Simulation summary

1. trigonal Se (space group P3_221): PBE+D3(BJ) mean atomic volume 24 Å³/atom; vs experiment: volume 27.26 Å³/atom (diffraction)
2. wurtzite InP (space group P6_3mc): B3LYP calculated Eg^dir 1.790 eV; vs experiment: InP (P63mc): band gap 1.42 eV (nanostructure, 300 K, photoluminescence)
3. monoclinic Al2GaIn2P5 (space group Cm), ε_biax = -2% in the (001) plane: PBE hole effective mass mh* harmonically averaged over directions 0.253 m₀, elastic strain energy 7.442 meV per atom, mean biaxial stress (tension positive) -2.654 GPa
4. orthorhombic Ag2BaTe4Zr (space group Cmm2), +2% uniaxial strain parallel to [100]: PBE longest Zr–X distance (X = first-shell neighbor) 2.776 Å, average strain perpendicular to the loading direction -0.770 %
5. Eu2ErTaO6 (space group Fm-3m): PBE+U mean atomic volume 15 Å³/atom
6. rhombohedral N5Sc3Y2 (space group R-3m): SevenNet-l3i5 (machine-learned potential) bulk modulus B0 175 GPa
7. KMnP (space group P4/nmm): LDA (remark: not the ground state) electronic DOS in a window of about ±0.2 eV centered on the Fermi energy 0.814 states/eV per atom, spin polarization near the Fermi level -47.26 %, max. atomic spin moment ms 1.699 μ_B; vs experiment: ordered moment 3.96 μB (powder, for Mn, 12 K, neutron diffraction)
8. monoclinic CoFe3Pt4 (space group C2/m): r²SCAN (remark: doubtful: it includes the strain energy of another functional's geometry) formation energy per atom -0.3 eV atom⁻¹
9. trigonal Mg3Pd2 (space group P-3m1): LAK (remark: doubtful: it includes the strain energy of another functional's geometry) formation energy per atom -0.4 eV atom⁻¹
10. monoclinic CSi2 (space group Cm): PBEsol bulk modulus B0 142 GPa
11. VPbPCl, sheet, on the lattice of TaPbPCl: PBE (remark: doubtful) work function Φ 3.9 eV
12. monoclinic GePd2Pt2Si3 (space group Pm), ε_biax = -4.5% in the (001) plane: PET-OMAD-S (machine-learned potential) elastic strain energy 42.72 meV per atom, mean biaxial stress (tension positive) -10.06 GPa
13. cubic Ag4InY (space group F-43m), ε_biax = -0.5% in the (001) plane: LDA calculated density 9.422 g/cm³, average nearest-neighbour interatomic distance 2.848 Å, minimum first-shell distance around Ag 2.690 Å, longest Ag–X distance (X = first-shell neighbor) 2.711 Å, strain along the (001) plane normal 0.559 %
14. trigonal Bi2Pt (space group P-3m1), starting from the P-3m1 structure: r²SCAN (remark: doubtful: it includes the strain energy of another functional's geometry) E − E(Pa-3) 49.91 meV per atom
15. trigonal GaInSb2 (space group P3m1): RPBE+D3 (remark: doubtful: it includes the strain energy of another functional's geometry) formation energy per atom -0.1 eV atom⁻¹
16. cubic C (space group Fd-3m): PBE (remark: without LO-TO splitting) highest Γ-point phonon frequency 1292 cm^-1; vs experiment: highest zone-centre phonon 1332 cm⁻¹ (diamond, single crystal, Raman)
17. hexagonal InPbSi (space group P6_3/mmc), at a pressure of 0.5 GPa: r²SCAN calculated VBM–CBM gap 0.0 eV
18. AuAg2Cu2In7 (space group P2), at 2 GPa: PBEsol mean atomic volume 19 Å³/atom
19. monoclinic AlIn2N6Sc3 (space group C2/m), -2.4% equibiaxial strain in (001), other strain components zero: PBEsol calculated VBM–CBM gap 1.0 eV
20. SSeW, freestanding sheet, uniaxially strained by +1% along a shortest lattice vector: GFN1-xTB (tight binding) calculated Eg^dir 2.042 eV
21. AsSSbTe2, freestanding sheet, strained +3% along both in-plane axes: AM05 (remark: doubtful) electron affinity χ 5.2 eV
22. trigonal HfS3SeZr (space group P3m1), +1% uniaxial strain parallel to [0001]: LDA calculated Eg^dir 1.138 eV
23. Pt3Pd5Si4 (space group P3m1): PBEsol formation energy per atom -0.7 eV atom⁻¹
24. YSc3InN5 (space group Cm), +2% biaxial strain in the (010) plane: PBEsol a-axis length 10.90 Å, b 3.224 Å, c-axis lattice parameter 8.122 Å, calculated density 5.435 g/cm³, average nearest-neighbour interatomic distance 2.248 Å, minimum first-shell distance around N 2.206 Å
25. orthorhombic AlAsInP (space group Pmm2), ε_biax = +2.4% in the (001) plane: PBE longest P–X distance (X = first-shell neighbor) 2.598 Å, strain along the (001) plane normal -2.510 %
26. HfTe2 (space group P-3m1): PBE+D3(BJ) electronic DOS in a window of about ±0.2 eV centered on the Fermi energy 0.294 states/eV per atom, average vF 5.091 10⁵ m/s
27. triclinic Ge3N8SiZn4 (space group P1), -2.4% uniaxial strain parallel to [010]: PBE me* 0.22 m₀
28. Hf2CN (space group R-3m), -0.5% uniaxial strain along [100]: PBE electronic DOS in a window of about ±0.2 eV centered on the Fermi energy 0.225 states/eV per atom, average vF 8.878 10⁵ m/s, elastic strain energy 0.428 meV per atom, longitudinal stress in uniaxial tension (+) or compression (−) -2.237 GPa
29. Cs3Sb2I9 (space group P-3m1), +0.8% biaxial strain in the (0001) plane: PBE a-axis length 8.733 Å, c-axis lattice parameter 10.58 Å, calculated density 4.239 g/cm³, average nearest-neighbour interatomic distance 3.272 Å, minimum first-shell distance around I 2.916 Å, longest I–X distance (X = first-shell neighbor) 3.188 Å; vs experiment: unstrained Cs3Sb2I9 (layered polymorph, P-3m1): a = 8.407, c = 10.399 Å (300 K, powder XRD)
30. Ta2InSnS4 (space group P-6m2), +1.5% uniaxial strain along [0001]: PET-OMat-S (machine-learned potential) mean atomic volume 22 Å³/atom
31. HfSe8Sn2Zr, freestanding sheet, strained -1.5% along both in-plane axes: rSCAN work function Φ 5.9 eV
32. monoclinic CrPtS4 (space group P2/m): rev-vdW-DF2 mean atomic volume 17 Å³/atom